[revPBE+D3(BJ)] tetragonal AlCu (space group P4/mmm): V/N = 13 A^3/atom; vs experiment: AlCu (C2/m): volume 14.03 Å³/atom (diffraction)
[r²SCAN] orthorhombic Ta2MoCN2 (space group Amm2): V/N = 11 A^3/atom